Simulation summary

Q: What does r2SCAN+DMFT at 600 K with a fixed double counting give for Fe8Co2Ga (space group C2/m)?
A: The daylight transmittance of a metal's 10 nm film by DMFT is 20 %, the paramagnet's gap in DMFT's optics is 0.0 eV, the weight of the conductivity under 0.5 eV by DMFT, as a share of the bands' is 70 %, the absorption coefficient at 5000 nm by DMFT is 32.2 per μm, the reflectance at 5000 nm by DMFT is 86 % and the solar absorptance of a flat surface by DMFT is 32.1 %.

Q: What does r2SCAN+DMFT at 600 K with a fixed double counting give for Mn2GaGe (space group I4mm)?
A: The daylight transmittance of a metal's 10 nm film by DMFT is 17 %, the paramagnet's gap in DMFT's optics is 0.0 eV, the weight of the conductivity under 0.5 eV by DMFT, as a share of the bands' is 120 %, the absorption coefficient at 5000 nm by DMFT is 18.7 per μm, the reflectance at 5000 nm by DMFT is 76 % and the solar absorptance of a flat surface by DMFT is 41.5 %.

Q: What does r2SCAN+DMFT at 600 K with a fixed double counting give for La6Fe11Al3 (space group I4cm)?
A: The daylight transmittance of a metal's 10 nm film by DMFT is 22 %, the paramagnet's gap in DMFT's optics is 0.0 eV, the weight of the conductivity under 0.5 eV by DMFT, as a share of the bands' is 103 %, the absorption coefficient at 5000 nm by DMFT is 24.2 per μm, the reflectance at 5000 nm by DMFT is 81 % and the solar absorptance of a flat surface by DMFT is 35.6 %.

Q: What does r2SCAN+DMFT at 600 K with a fixed double counting give for TbMn6Ge6 (space group P6/mmm) (remark: 4f levels left out)?
A: The daylight transmittance of a metal's 10 nm film by DMFT is 23 %, the paramagnet's gap in DMFT's optics is 0.0 eV, the weight of the conductivity under 0.5 eV by DMFT, as a share of the bands' is 54 %, the absorption coefficient at 5000 nm by DMFT is 23.0 per μm, the reflectance at 5000 nm by DMFT is 80 % and the solar absorptance of a flat surface by DMFT is 46.4 %.

Q: What does r2SCAN+DMFT at 600 K with a fixed double counting give for MnFe3Al4 (space group P4/mmm)?
A: The daylight transmittance of a metal's 10 nm film by DMFT is 30 %, the paramagnet's gap in DMFT's optics is 0.0 eV, the weight of the conductivity under 0.5 eV by DMFT, as a share of the bands' is 50 %, the absorption coefficient at 5000 nm by DMFT is 30.8 per μm, the reflectance at 5000 nm by DMFT is 85 % and the solar absorptance of a flat surface by DMFT is 43.5 %.

Q: What does r2SCAN+DMFT at 600 K with a fixed double counting give for Fe3Co4Ga (space group P4/mmm)?
A: The daylight transmittance of a metal's 10 nm film by DMFT is 22 %, the paramagnet's gap in DMFT's optics is 0.0 eV, the weight of the conductivity under 0.5 eV by DMFT, as a share of the bands' is 51 %, the absorption coefficient at 5000 nm by DMFT is 25.6 per μm, the reflectance at 5000 nm by DMFT is 82 % and the solar absorptance of a flat surface by DMFT is 33.6 %.

Task: estimate the r2SCAN+DMFT at 600 K with a fixed double counting result for Th2Fe17 (space group R-3m).
Answer: daylight transmittance of a metal's 10 nm film by DMFT 19 %, paramagnet's gap in DMFT's optics 0.0 eV, weight of the conductivity under 0.5 eV by DMFT, as a share of the bands' 82 %, absorption coefficient at 5000 nm by DMFT 31.8 per μm, reflectance at 5000 nm by DMFT 86 % and solar absorptance of a flat surface by DMFT 32.5 %

Q: What does r2SCAN+DMFT at 600 K with a fixed double counting give for TbFe3B2 (space group P6/mmm) (remark: 4f levels left out)?
A: The daylight transmittance of a metal's 10 nm film by DMFT is 24 %, the paramagnet's gap in DMFT's optics is 0.0 eV, the weight of the conductivity under 0.5 eV by DMFT, as a share of the bands' is 95 %, the absorption coefficient at 5000 nm by DMFT is 32.1 per μm, the reflectance at 5000 nm by DMFT is 86 % and the solar absorptance of a flat surface by DMFT is 43 %.

Task: estimate the r2SCAN+DMFT at 600 K with a fixed double counting result for Lu3Mn3Ga2Si (space group P-62m).
Answer: daylight transmittance of a metal's 10 nm film by DMFT 32 %, paramagnet's gap in DMFT's optics 0.0 eV, weight of the conductivity under 0.5 eV by DMFT, as a share of the bands' 59 %, absorption coefficient at 5000 nm by DMFT 17.9 per μm, reflectance at 5000 nm by DMFT 75 % and solar absorptance of a flat surface by DMFT 46.6 %

Task: estimate the r2SCAN+DMFT at 600 K with a fixed double counting result for Mn3FeGe2 (space group Ibam).
Answer: daylight transmittance of a metal's 10 nm film by DMFT 24 %, paramagnet's gap in DMFT's optics 0.0 eV, weight of the conductivity under 0.5 eV by DMFT, as a share of the bands' 73 %, absorption coefficient at 5000 nm by DMFT 21.1 per μm, reflectance at 5000 nm by DMFT 79 % and solar absorptance of a flat surface by DMFT 44.7 %

Task: estimate the r2SCAN+DMFT at 600 K with a fixed double counting result for WCo3 (space group P-6m2).
Answer: daylight transmittance of a metal's 10 nm film by DMFT 15 %, paramagnet's gap in DMFT's optics 0.0 eV, weight of the conductivity under 0.5 eV by DMFT, as a share of the bands' 86 %, absorption coefficient at 5000 nm by DMFT 37.0 per μm, reflectance at 5000 nm by DMFT 88 % and solar absorptance of a flat surface by DMFT 29.1 %

Q: What does r2SCAN+DMFT at 600 K with a fixed double counting give for Co8H (space group P-3m1)?
A: The daylight transmittance of a metal's 10 nm film by DMFT is 21 %, the paramagnet's gap in DMFT's optics is 0.0 eV, the weight of the conductivity under 0.5 eV by DMFT, as a share of the bands' is 74 %, the absorption coefficient at 5000 nm by DMFT is 49.5 per μm, the reflectance at 5000 nm by DMFT is 92 % and the solar absorptance of a flat surface by DMFT is 25.6 %.

Task: estimate the r2SCAN+DMFT at 600 K with a fixed double counting result for Mn5Co3 (space group Cmmm).
Answer: daylight transmittance of a metal's 10 nm film by DMFT 18 %, paramagnet's gap in DMFT's optics 0.0 eV, weight of the conductivity under 0.5 eV by DMFT, as a share of the bands' 46 %, absorption coefficient at 5000 nm by DMFT 30.9 per μm, reflectance at 5000 nm by DMFT 85 % and solar absorptance of a flat surface by DMFT 31.4 %

Q: What does r2SCAN+DMFT at 600 K with a fixed double counting give for Ta2MnB2 (space group P4/mbm)?
A: The daylight transmittance of a metal's 10 nm film by DMFT is 19 %, the paramagnet's gap in DMFT's optics is 0.0 eV, the weight of the conductivity under 0.5 eV by DMFT, as a share of the bands' is 94 %, the absorption coefficient at 5000 nm by DMFT is 32.9 per μm, the reflectance at 5000 nm by DMFT is 89 % and the solar absorptance of a flat surface by DMFT is 44 %.

Task: estimate the r2SCAN+DMFT at 600 K with a fixed double counting result for Tb2Fe3Al (space group R-3m) (remark: 4f levels left out).
Answer: daylight transmittance of a metal's 10 nm film by DMFT 21 %, paramagnet's gap in DMFT's optics 0.0 eV, weight of the conductivity under 0.5 eV by DMFT, as a share of the bands' 96 %, absorption coefficient at 5000 nm by DMFT 29.1 per μm, reflectance at 5000 nm by DMFT 84 % and solar absorptance of a flat surface by DMFT 37.2 %

Task: estimate the r2SCAN+DMFT at 600 K with a fixed double counting result for Zr2V3Fe (space group R-3m).
Answer: daylight transmittance of a metal's 10 nm film by DMFT 16 %, paramagnet's gap in DMFT's optics 0.0 eV, weight of the conductivity under 0.5 eV by DMFT, as a share of the bands' 93 %, absorption coefficient at 5000 nm by DMFT 29.3 per μm, reflectance at 5000 nm by DMFT 86 % and solar absorptance of a flat surface by DMFT 34.2 %

Q: What does r2SCAN+DMFT at 600 K with a fixed double counting give for Fe5Co3 (space group Im-3m)?
A: The daylight transmittance of a metal's 10 nm film by DMFT is 18 %, the paramagnet's gap in DMFT's optics is 0.0 eV, the weight of the conductivity under 0.5 eV by DMFT, as a share of the bands' is 58 %, the absorption coefficient at 5000 nm by DMFT is 36.8 per μm, the reflectance at 5000 nm by DMFT is 87 % and the solar absorptance of a flat surface by DMFT is 28.1 %.

Experiment gives Co2MnGe (Fm-3m) a band gap of 0 eV (L21 Heusler, metallic, no gap).
Q: What does r2SCAN+DMFT at 600 K with a fixed double counting give for Co2MnGe (space group Fm-3m)?
A: The daylight transmittance of a metal's 10 nm film by DMFT is 20 %, the paramagnet's gap in DMFT's optics is 0.0 eV, the weight of the conductivity under 0.5 eV by DMFT, as a share of the bands' is 40 %, the absorption coefficient at 5000 nm by DMFT is 21.2 per μm, the reflectance at 5000 nm by DMFT is 79 % and the solar absorptance of a flat surface by DMFT is 41.7 %.

Task: estimate the r2SCAN+DMFT at 600 K with a fixed double counting result for Mn4FeAl5 (space group P4/mmm).
Answer: daylight transmittance of a metal's 10 nm film by DMFT 30 %, paramagnet's gap in DMFT's optics 0.0 eV, weight of the conductivity under 0.5 eV by DMFT, as a share of the bands' 40 %, absorption coefficient at 5000 nm by DMFT 26.8 per μm, reflectance at 5000 nm by DMFT 83 % and solar absorptance of a flat surface by DMFT 44.4 %

Q: What does r2SCAN+DMFT at 600 K with a fixed double counting give for Mn2Fe3Al4 (space group P-3m1)?
A: The daylight transmittance of a metal's 10 nm film by DMFT is 30 %, the paramagnet's gap in DMFT's optics is 0.0 eV, the weight of the conductivity under 0.5 eV by DMFT, as a share of the bands' is 73 %, the absorption coefficient at 5000 nm by DMFT is 25.7 per μm, the reflectance at 5000 nm by DMFT is 82 % and the solar absorptance of a flat surface by DMFT is 45.3 %.

Task: estimate the r2SCAN+DMFT at 600 K with a fixed double counting result for Y6MnBi2 (space group P-62m).
Answer: daylight transmittance of a metal's 10 nm film by DMFT 39 %, paramagnet's gap in DMFT's optics 0.0 eV, weight of the conductivity under 0.5 eV by DMFT, as a share of the bands' 106 %, absorption coefficient at 5000 nm by DMFT 16.2 per μm, reflectance at 5000 nm by DMFT 73 % and solar absorptance of a flat surface by DMFT 52.1 %

Experiment gives Fe3Al (Fm-3m) a band gap of 0 eV (metallic, no gap).
Task: estimate the r2SCAN+DMFT at 600 K with a fixed double counting result for D03-ordered triiron aluminide.
Answer: daylight transmittance of a metal's 10 nm film by DMFT 24 %, paramagnet's gap in DMFT's optics 0.0 eV, weight of the conductivity under 0.5 eV by DMFT, as a share of the bands' 98 %, absorption coefficient at 5000 nm by DMFT 16.2 per μm, reflectance at 5000 nm by DMFT 74 % and solar absorptance of a flat surface by DMFT 36.4 %

Q: What does r2SCAN+DMFT at 600 K with no U on the anions and a fixed double counting give for MnFeAs (space group P-62m)?
A: The daylight transmittance of a metal's 10 nm film by DMFT is 26 %, the paramagnet's gap in DMFT's optics is 0.0 eV, the weight of the conductivity under 0.5 eV by DMFT, as a share of the bands' is 93 %, the absorption coefficient at 5000 nm by DMFT is 19.6 per μm, the reflectance at 5000 nm by DMFT is 77 % and the solar absorptance of a flat surface by DMFT is 45.1 %.

Task: estimate the r2SCAN+DMFT at 600 K with a fixed double counting result for Mn13Ge2 (space group P-1).
Answer: daylight transmittance of a metal's 10 nm film by DMFT 22 %, paramagnet's gap in DMFT's optics 0.0 eV, weight of the conductivity under 0.5 eV by DMFT, as a share of the bands' 62 %, absorption coefficient at 5000 nm by DMFT 25.0 per μm, reflectance at 5000 nm by DMFT 82 % and solar absorptance of a flat surface by DMFT 39.4 %